[r2SCAN meta-GGA] cubic PbCsBr₃, uniaxially strained by -4.5% along [001]: electron effective mass m* = 0.22 m₀
[r2SCAN meta-GGA] Pb3CdSe2Te2 [R-3m], -0.75% biaxial strain in the (11-20) plane: electron effective mass m* = 0.16 m₀
[HSE06 hybrid DFT] FrCrTe2 [R-3m]: electron effective mass m* = 0.23 m₀
[HISS] TiAl₂MnO₆ [R3] (remark: not the ground state; doubtful): electron effective mass m* = 3.87 m₀
[DFT-LDA] C₅OsSe₅ [C2/c]: electron effective mass m* = 1.91 m₀
[DFT-LDA] ordered BaI₁.₅Br₀.₅ [P3̄m1] (remark: doubtful): electron effective mass m* = 0.43 m₀
[HLE17] CdAgTlS₂ [P2/c]: electron effective mass m* = 0.47 m₀
[r2SCAN+D3(BJ)] C4H7I2NS2 [Cc], at 10 GPa (remark: doubtful): electron effective mass m* = 2.69 m₀
[r2SCAN+D3(BJ)] N [P1̄], uniaxially strained by +1.5% along [010]: electron effective mass m* = 1.31 m₀
[HISS] C₂₂H₈S₆ [P1̄], at 0.5 gigapascals (remark: doubtful): electron effective mass m* = 7.39 m₀
[HSE06+D3(BJ)] C₈H₆N₂O₂Se₄ [P1̄] (remark: doubtful): electron effective mass m* = 0.73 m₀
[GGA-PBEsol] CaGaAsO [P63mc], +0.75% shear strain between [0001] and [1-100] (remark: doubtful): electron effective mass m* = 0.13 m₀
[DFT-LDA] PbSnS2 [Amm2], +1% biaxial strain in the (001) plane, other dimensions held: electron effective mass m* = 0.20 m₀
[r2SCAN meta-GGA] Al₅In₂Sb₆As [R3m] (remark: doubtful: the gap is so narrow that the bands may be inverted): electron effective mass m* = 0.14 m₀
[SCAN] NbLi₃S₂Se₂ [Cmm2], under biaxial strain of -0.8% in the (100) plane: electron effective mass m* = 1.73 m₀
[r2SCAN meta-GGA] sphalerite-type CdSe: electron effective mass m* = 0.09 m₀ [experiment: CdSe (F-43m): electron mass 0.119 m_e (film, doped, 10.5 nm, 4.2 K, cyclotron resonance)]
[r2SCAN meta-GGA] Ga₆Ba₄O₁₂S [I4̄3m], with the lattice vectors of Sr₄Ga₆O₁₂S: electron effective mass m* = 0.43 m₀
[r2SCAN meta-GGA] ScGaMgSe₂STe [P1]: electron effective mass m* = 0.63 m₀
[DFT-LDA] ordered PbSe₀.₇₅Te₀.₂₅, ultrathin sheet (remark: doubtful): electron effective mass m* = 0.12 m₀
[GGA-PBEsol] HgCdMg₄S₆ [P2/m]: electron effective mass m* = 0.27 m₀
[HSE06 hybrid DFT] VNa₂RbO₄ [I4̄2m]: electron effective mass m* = 1.96 m₀
[optB88-vdW] C₃₀H₃₆Br₂N₂O₄ [P1̄], at 0.5 gigapascals: electron effective mass m* = 3.78 m₀
[SCAN] ordered Si₀.₅Ge₀.₅S₂ [I4̄], under biaxial strain of -2% in the (100) plane: electron effective mass m* = 0.94 m₀
[r2SCAN meta-GGA] GaInZnSe₃Te [P1], uniaxially strained by -1.2% along [100]: electron effective mass m* = 0.16 m₀
[TASK] IBr₃ [P1̄] (remark: doubtful): electron effective mass m* = 0.66 m₀
[GLLB-SC] CaPb₂B₆O₁₂ [R3̄] (remark: doubtful): electron effective mass m* = 2.61 m₀
[GGA-PBEsol] PdS₅ [C2/m] (remark: doubtful: the gap is so narrow that the bands may be inverted): electron effective mass m* = 0.29 m₀
[BLYP] Ga7P3As4 [R3m]: electron effective mass m* = 0.06 m₀
[rev-vdW-DF2] NaCs₂NF₆ [Fm3̄m]: electron effective mass m* = 1.56 m₀
[r2SCAN meta-GGA] BiNaKRb [P6₃mc]: electron effective mass m* = 0.09 m₀
[r2SCAN meta-GGA] Be3HgZn3Se7 [R3m], on the lattice of Be3HgZn3S7: electron effective mass m* = 0.42 m₀
[HSE06 hybrid DFT] La₂LiO₃H [Immm]: electron effective mass m* = 0.58 m₀